Calculated properties

formula	symmetry	system	functional	remark	result	measured
trigonal InGa2NSb2	#156	-	DFT-PBEsol	-	formation enthalpy 0.29 eV/atom	-
trigonal AlGa3As4	#156	-	DFT-PBEsol	-	directional harmonic mean hole mass ⟨1/mh*⟩⁻¹ 0.119 mₑ	-
tetragonal SnTiSr2O6	#123	external pressure of 8 GPa	PET-OMAD-S (machine-learned potential)	-	volume per atom 12.1 Å3/atom	-
ZrMo3Fe3Ge6	Cmm2	+1.2% shear strain between [010] and [100]	PET-OMat-S (machine-learned potential)	not the ground state	strain energy Es 0.572 meV/atom; shearing stress (τ) 1.005 GPa	-
CsCl-type cobalt aluminide	-	-	revPBE	-	mean density of states in a window of roughly ±0.2 eV centred on EF 0.402 states/eV per atom	-
trigonal AgCo	#156	-1.5% biaxial strain in (0001), no Poisson relaxation	DFT (LDA)	-	mean density of states in a window of roughly ±0.2 eV centred on EF 0.613 states/eV per atom; mean Fermi speed 4.535 10⁵ m/s; spin polarization near EF -47.75 %; largest local spin magnetic moment μ_spin 1.623 Bohr magnetons	-
tetragonal ZrTiO4 (zirconium titanate)	#119	ε_[001] = +3%, uniaxial	DFT-PBE	-	directional harmonic mean hole mass ⟨1/mh*⟩⁻¹ 3.663 mₑ; strain energy Es 4.001 meV/atom; longitudinal stress in uniaxial tension (+) or compression (−) 3.425 GPa	-
rhombohedral WIn6O12	#148	ε_[1-100] = -0.5%, uniaxial	rev-vdW-DF2	-	calculated VBM–CBM gap 2.03 eV	-
rhombohedral double perovskite TaBiBa2O6	-	-3% biaxial strain parallel to (10-10)	DFT-PBEsol	-	c 14.21 Å; volumetric mass density 8.323 g/cm3; average nearest-neighbor distance ⟨dNN⟩ 2.158 Å; shortest Ta–neighbor distance in the first coordination shell 1.979 Å; first-shell Ta bond distance (max.) 1.997 Å; lattice strain perpendicular to the (10-10) planes 2.893 %	-
monoclinic Al3Ga3NP5	#8	under uniaxial strain of +3% in the [010] direction, other dimensions fixed	DFT-PBE	-	strain energy Es 7.647 meV/atom; longitudinal stress in uniaxial tension (+) or compression (−) 4.218 GPa	-
InSc2BN4	P3m1	-	DFT-PBE	-	volume per atom 13.1 Å3/atom	-
monoclinic Sn2GeC	#8	-	PET-MAD-S 1.6 (machine-learned potential)	without LO-TO splitting	ω_max(Γ) 523 cm^-1	-
tetragonal Na2ClBr	#123	-	revPBE	doubtful: it includes the strain energy of another functional's geometry	formation enthalpy -1.52 eV/atom	-
1T-MnLi2O2	-	under uniaxial strain of +1.5% in the [0001] direction, other dimensions fixed	SevenNet-l3i5 (machine-learned potential)	without LO-TO splitting	ω_max(Γ) 538 cm^-1	-
trigonal Zn6SeS2Te3	#157	-	DFT-PBEsol	-	me* 0.11 mₑ	-
tetragonal Ba2InNbO6 (barium indium niobate)	#123	-	DFT-r2SCAN	doubtful	me* 0.46 mₑ	-
hexagonal SiO2 (silica)	#180	external pressure of 4 GPa	PBE0@PBE	-	calculated VBM–CBM gap 8.39 eV	SiO2 (phase not stated) at ambient pressure: band gap 9.0 eV (300 K)
tetragonal Co2NiNb	#123	-	PET-OMat-S (machine-learned potential)	-	VRH shear modulus G 109.2 GPa; Young's modulus (Voigt–Reuss–Hill average) 278.0 GPa; C11 309.1 GPa; C12 143.2 GPa; C13 157.2 GPa; C33 304.6 GPa	-
MgCdPbGeO6	R3	-	DFT-r2SCAN	-	calculated Eg^dir 1.076 eV	-
trigonal ReMo2TaS8	#156	-	PBE+D3(BJ)	-	magnetic moment 0.04 Bohr magnetons per atom	-
trigonal ZnCd3Se4	#156	-1.5% biaxial strain parallel to (0001)	HSE06@PBE	-	calculated VBM–CBM gap 1.47 eV	-
orthorhombic Mn7PrTmP4	#31	-	DFT-PBE	-	formation enthalpy -0.66 eV/atom	-
tetragonal Ni4CsF13	#82	-	PBE+U	-	volume per atom 16.8 Å3/atom	-
rhombohedral CrGeTe3 (chromium germanium telluride)	#148	keeping the CrSiTe3 lattice	DFT (LDA)	-	magnetic moment 0.60 Bohr magnetons per atom	CrGeTe3 (R-3): net moment 0.6 μB/atom (roughly, at 2 K, by SQUID magnetometry, on a single crystal)
hexagonal In4O4SeS	#187	-0.5% biaxial strain parallel to (0001)	PBE0	-	calculated Eg^dir 0.582 eV	-
cubic Cs2PtI6 (cesium platinum iodide)	#225	+1.6% biaxial strain parallel to (111)	DFT (LDA)	-	volume per atom 36.5 Å3/atom	unstrained Cs2PtI6 (Fm-3m): volume 40.73 Å³/atom (diffraction)
trigonal AlGa2As3	#156	ε_[11-20] = +2%, uniaxial	MACE-MPA-0 (machine-learned potential)	-	strain energy Es 2.628 meV/atom; longitudinal stress in uniaxial tension (+) or compression (−) 1.766 GPa	-
TaSTe	-	nanosheet, under an in-plane biaxial strain of +1%	DFT-PBE	-	frequency of the lowest Γ-point optical mode (negative values denote imaginary frequencies) 111.5 cm^-1	-
monoclinic Na2PbO2 (sodium plumbite)	#15	-	DFT-r2SCAN	-	me* 0.70 mₑ	-
cubic SnAuZnLi	#216	external pressure of 3 GPa	DFT-PBEsol	-	calculated VBM–CBM gap 0.00 eV	-
orthorhombic AlYSi	#63	keeping the YAlGe lattice	DFT-PBEsol	-	average nearest-neighbor distance ⟨dNN⟩ 2.760 Å; average distance from the Si site to its 9 nearest neighbors 2.850 Å	-
orthorhombic CdPbSSe	#25	keeping the HgCdSSe lattice	DFT-r2SCAN	-	calculated VBM–CBM gap 0.61 eV	-